First-principles data

Compound; Space group; Functional; Result; measured
orthorhombic NaZnAs; Pnma; DD-r2SCANH with spin-orbit coupling; calculated band gap 1.5 eV; -
Rb2RhH7; Fmm2; DFT (r2SCAN); net moment 0.0 μB per atom; -
CsRbHfF6; F-43m; r2SCAN, of the electrons alone, at long wavelengths; "refractive index 1.421; birefringence 0.000"; -
tetragonal CeNiAsN; P4/nmm; DFT (r2SCAN); energy of formation -1.1 eV per atom; -
rhombohedral Cs₃ScGe₃Cl₁₂; R3m; r2SCAN, of the electrons alone, at long wavelengths; "birefringence 0.041; refractive index 1.863"; -
brenkite (Ca₂(CO₃)F₂); -; hybrid DFT (HSE06); calculated least direct gap 7.41 eV; -
Rb3MoN3; Cmcm; DFT (r2SCAN); calculated band gap 0.5 eV; -
marcasite-type ruthenium diantimonide; Pnnm; r2SCAN, Reuss's bound at 300 K; Reuss bulk modulus at 300 K by r2SCAN 120 GPa; -
tetragonal Pd₂TeI₂; I4₁/amd; r2SCAN+rVV10; "density 4.82 g/cm³; energy above competing phases 160 meV/atom; cohesive energy 3.02 eV/atom"; -
tetragonal Pd₅HgSe; P4/mmm; DFT (r2SCAN); "spin polarisation of the current, negative for the minority spin 0.0 %; lowest plasma frequency of any direction 2.83 eV; highest plasma frequency of any direction 3.22 eV; resistivity times mean free path 26.9 10⁻¹⁶ Ω m²; resistivity times mean free path, along the best axis 26.9 10⁻¹⁶ Ω m²; resistivity times mean free path, along the worst axis 26.9 10⁻¹⁶ Ω m²"; -
tetragonal lithium fluoride; I4₁md; hybrid DFT (HSE06); calculated least direct gap 8.53 eV; LiF (Fm-3m): band gap 13.6 eV (direct, at zone centre)
post-perovskite CaPtO₃; -; DFT (r2SCAN); net moment 0.0 μB per atom; -
trigonal BiGeNbO₆; P312; r2SCAN+rVV10; net moment 0.0 μB per atom; -
hexagonal HfZrS; P-6m2; DFT (PBEsol); volume 19 Å³ per atom; -
cubic tantalum(IV) carbide; -; DFT (r2SCAN); volume 11 Å³ per atom; volume 11.04 Å³/atom (diffraction)
ilmenite-type calcium metastannate; -; hybrid DFT (HSE06); calculated band gap 4.8 eV; band gap 4.4 eV (powder, optical absorption)
La2Pd2O5; P42/m; DFT (r2SCAN); calculated band gap 1.5 eV; -
HfZrO4; P-1; GW (G0W0 from r2SCAN); calculated band gap 5.8 eV; -
LiAgY2S4; R-3m; DFT (r2SCAN); volume 21 Å³ per atom; -
rhombohedral zinc hexafluorostannate; R-3; hybrid DFT (HSE06); calculated least direct gap 6.36 eV; -
RhTaO4; I41md; DFT (r2SCAN); "shear modulus 94 GPa; Young's modulus 250 GPa"; -
hexagonal chromium(III) nitride; P6₃/mmc; hybrid DFT (HSE06); calculated least direct gap 2.46 eV; -
Cs2PtP2; Pmma; DFT (r2SCAN); net moment 0.0 μB per atom; -
hexagonal RbAu₅; P6/mmm; DFT (r2SCAN); "density 13.48 g/cm³; energy above competing phases -43 meV/atom; cohesive energy 3.19 eV/atom; states at Fermi level 0.22 per eV per atom"; -